Formula	Space group	System	Method	Remark	Average volume per atom [Å³ per atom]	lab value
Pt2CuAl	Cmmm	-	optPBE-vdW	-	14.3	-
HfTi3P4	Pm-3m	-	r2SCAN-L	-	16.2	-
TiCu2Zn	F-43m	-	LAK	-	13.7	-
KTlPb2Cl6	R3	-	AM05	-	33.5	-
AuCu5Sn2	Amm2	-	DFT (r2SCAN)	-	15.0	-
calcite (CaCO3)	-	under an applied pressure of 16 GPa	hybrid DFT (HSE06)	-	10.7	CaCO3 (R-3c) at ambient pressure: volume 12.24 Å³/atom (diffraction)
Lu2N	P-3m1	-	SevenNet-l3i5 (machine-learned potential)	-	18.7	-
HfRuIrAl	F-43m	-	DFT (r2SCAN)	-	15.2	-
HfNi2P2	P-3m1	-	r2SCAN+rVV10	-	14.0	-
CO2	R-3c	under an applied pressure of 2 GPa	rVV10	-	12.3	CO2 (Pa-3) at ambient pressure: volume 14.82 Å³/atom (150 K, diffraction)
Ag3HF2	P-3m1	-	DFT-LDA	-	11.8	-
Y2LiSb4	P-4m2	-	optB88-vdW	-	26.4	-
Sr4Sn2TeSe5	C2/m	-	DFT (PBEsol)	-	29.9	-
Ag3TaSe4	P-43m	-	PET-OMat-S (machine-learned potential)	-	30.9	-
LiYPdPb	F-43m	-	DFT (r2SCAN)	-	19.6	-
Mg3ZnO4	Pmm2	ε_biax = -1.5% in the (001) plane	DFT (PBEsol)	-	11.0	-
CaZrCo2	P4/mmm	-	DFT (r2SCAN)	-	18.0	-
RuS2	Pnnm	-	hybrid DFT (HSE06)	-	15.0	RuS2 (Pa-3): volume 14.72 Å³/atom (diffraction)
Sn4Te2S3Se3	P3m1	-	DFT-LDA	-	25.1	-
Ti3Mo5	Amm2	-	DFT (r2SCAN)	-	15.8	-
AgIn2Sn2	Fmm2	-	DFT (r2SCAN)	-	24.6	-
PH2F3	Cmcm	-	HSE06+D3	doubtful: two programs disagree under rVV10	11.7	-
As2SSe2	R-3m	-	DFT-LDA	-	21.0	-
SrAu2Zn2	Fmmm	-	DFT (PBEsol)	-	20.8	-
Mg3AuAl3Si2	P-62m	-	TM	-	17.2	-
Heusler FeCo2Ge	Fm-3m	+1.6% uniaxial strain along [111]	hybrid DFT (HSE06)	-	11.8	-
In2GaAlSb3As	P1	+2% biaxial strain in the (001) plane	DFT (r2SCAN)	-	30.8	-
Na3LaAc2Te6	C2/m	-	r2SCAN+D3(BJ)	-	35.5	-
Ti2Ge	I4/mmm	-	HISS	-	15.5	-
Ti2W3C2N3	P3m1	-	DFT (r2SCAN)	-	10.2	-
Pd7Co	Fm-3m	-	EAM (force field)	-	14.3	-
AgInTe2	I-42d	under an applied pressure of 1.5 GPa	hybrid DFT (HSE06)	-	33.1	AgInTe2 (I-42d) at ambient pressure: volume 33.02 Å³/atom (diffraction)